Simulation summary

BaZnOS [P63mc]; r²SCAN; computed smallest valence-to-conduction band gap at the same k-point: 2.877 eV
fergusonite LuTaO$_{4}$ [C2/c], ε$_{biax}$ = -1.6% in the (001) plane; r²SCAN; static dielectric constant: 18.2 [experiment: unstrained LuTaO4 (M'-type fergusonite, P2/a, P2/c): static permittivity = 16.2 (ceramic, 300 K, infrared reflectivity fit)]
Pt$_{5}$Cu [Cmmm]; HISS+SOC; computed VBM–CBM gap: 0.00 eV
Ru₃ZnSiGe [I4/mmm, tetragonal]; vdW-DF-cx (remark: doubtful: it includes the strain energy of another functional's geometry); energy of mixing ΔE$_{mix}$ (reference states: Ru$_{3}$ZnSi$_{2}$ and Ru$_{3}$ZnGe$_{2}$, both in space group P4/mmm): 13.92 meV/atom
Ge$_{5}$Si [P3m1], uniaxial ε_[0001] = +1.6%, ε$_{⊥}$ = 0; GLLB-SC; computed smallest valence-to-conduction band gap at the same k-point: 0.461 eV
Zr$_{2}$VMo [R$\bar{3}$m]; PBEsol+DMFT; largest lasting magnetic moment of any d shell in the paramagnetic regime: 2.323 μB; largest equal-time local magnetic moment of any d shell: 2.782 μB
BSi$_{2}$P [I$\bar{4}$2d], uniaxially strained by +2.4% along [100]; LDA; E$_{strain}$: 5.058 meV/atom; uniaxial tensile stress (negative in compression): 4.633 GPa
CsAcSe2 [P63/mmc]; LDA; static dielectric constant: 11.5
Ca$_{2}$Pt$_{2}$Ga [Immm], lattice fixed to that of Ca$_{2}$Pt$_{2}$Sn; PET-MAD-S 1.6 (machine-learned potential); lowest q = 0 optical phonon frequency ν$_{opt}$ (minus sign if imaginary): 63.28 cm-1
NaIn2ClBr2 [I4/mmm]; PBEsol (remark: doubtful: the cell is unstable against strain in DFT); c$_{11}$: 28.02 GPa; c$_{12}$: 21.64 GPa; c$_{13}$: 7.67 GPa; c$_{33}$: 33.49 GPa; c$_{44}$: -7.16 GPa
InAl$_{3}$Sb$_{2}$As$_{2}$ [R3m], lattice fixed to that of InGa$_{3}$Sb$_{2}$As$_{2}$; r²SCAN; computed VBM–CBM gap: 0.69 eV
Hf$_{2}$WN$_{3}$ [Immm]; HSE06; formation energy per atom: -1.12 eV atom⁻¹